DFT results

In the lab, Cu2PbO2 (C2/c) shows a = 8.223, b = 8.289, c = 6.015 Å (diffraction, on the paper's own axes). When Cu2PbO2 (C2/c, monoclinic) is calculated with PBE, the lattice constant a is 8.253 Å, the lattice constant b is 8.483 Å, the lattice constant c is 6.093 Å and the cell angle β is 132.14 degrees.
We ran r2SCAN on YCd4O10B3 (Cm, monoclinic) and found that its lattice constant a is 7.927 Å, its lattice constant b is 15.732 Å, its lattice constant c is 3.489 Å and its cell angle β is 99.97 degrees.
Measurements on Zn2Ca (Imma) find a = 4.591, b = 7.337, c = 7.667 Å (on the paper's own axes). When Zn2Ca (Imma, orthorhombic) is calculated with r²SCAN+D4, the lattice constant a is 4.523 Å, the lattice constant b is 7.302 Å and the lattice constant c is 7.408 Å.
As measured, Ca5B3O9F (Cm) has a = 8.129, b = 16.051, c = 3.539 Å (diffraction structure determination, on the paper's own axes). We ran HSE06+D3 on Ca5B3O9F (Cm, monoclinic) and found that its lattice constant a is 8.073 Å, its lattice constant b is 15.930 Å, its lattice constant c is 3.503 Å and its cell angle β is 100.72 degrees.
When Cr2MnS4 (Fd-3m) is measured, a = 10.129 Å (spinel). We ran HSEsol on thiospinel Cr2MnS4 and found that its lattice constant a is 10.053 Å.
Measurements on InTiPd2 (Fm-3m) find a = 6.365 Å. We ran revPBE+D3 on L21 InTiPd2 and found that its lattice constant a is 6.332 Å.
Experimentally, Ca4LaO10B3 (Cm) has a = 8.168, b = 16.081, c = 3.63 Å (X-ray diffraction, on the paper's own axes). When Ca4LaO10B3 (Cm, monoclinic) is calculated with HSEsol, the lattice constant a is 8.089 Å, the lattice constant b is 15.910 Å, the lattice constant c is 3.601 Å and the cell angle β is 101.43 degrees.
In the lab, Nb4AlC3 (P63/mmc) shows a = 3.13, c = 24.12 Å. When Nb4AlC3 (P63/mmc) is calculated with MS2, the lattice constant a is 3.133 Å and the lattice constant c is 24.208 Å.
Experimentally, Pb5Ge3O11 (P3) has a = 10.229, c = 10.663 Å (298 K, diffraction). When Pb5Ge3O11 (P3) is calculated with r²SCANh, the lattice constant a is 10.270 Å and the lattice constant c is 10.710 Å.
Experiment gives EuKPSe4 (P21/m) a = 6.847, b = 6.952, c = 9.044 Å (crystal structure refinement, on the paper's own axes). We ran r²SCANh on EuKPSe4 (P2_1/m, monoclinic) and found that its lattice constant a is 6.905 Å, its lattice constant b is 7.051 Å, its lattice constant c is 9.030 Å and its cell angle β is 107.25 degrees.
Experiment gives VB2 (P6/mmm) a = 2.997, c = 3.056 Å (powder, 300 K, X-ray diffraction). When hexagonal VB2 is calculated with RPBE, the lattice constant a is 3.012 Å and the lattice constant c is 3.047 Å.
In experiments on Ga5Gd3O12 (Ia-3d), a = 12.383 Å (garnet, single crystal, Czochralski-grown, slightly contaminated during growth). We ran B3LYP on Ga5Gd3O12 (Ia-3d, cubic) and found that its lattice constant a is 12.492 Å.
In experiments on PtSn (P63/mmc), a = 4.111, c = 5.446 Å (niggliite). When NiAs-type PtSn (P63/mmc) is calculated with vdW-DF2, the lattice constant a is 4.339 Å and the lattice constant c is 5.720 Å.
In experiments on TlCuSe2 (I-42d), a = 5.844, c = 11.65 Å (chalcopyrite, L.T., 298 K). We ran LDA on TlCuSe2 (I-42d) and found that its lattice constant a is 5.778 Å and its lattice constant c is 11.623 Å.
In the lab, Ti2O3 (R-3c) shows a = 5.148, c = 13.636 Å (298 K). When α-Ti2O3 is calculated with AM05, the lattice constant a is 5.040 Å and the lattice constant c is 13.882 Å.
We ran LAK on FeTe2O5Br (P21/c) and found that its lattice constant a is 13.629 Å, its lattice constant b is 6.671 Å, its lattice constant c is 14.667 Å and its cell angle β is 107.47 degrees.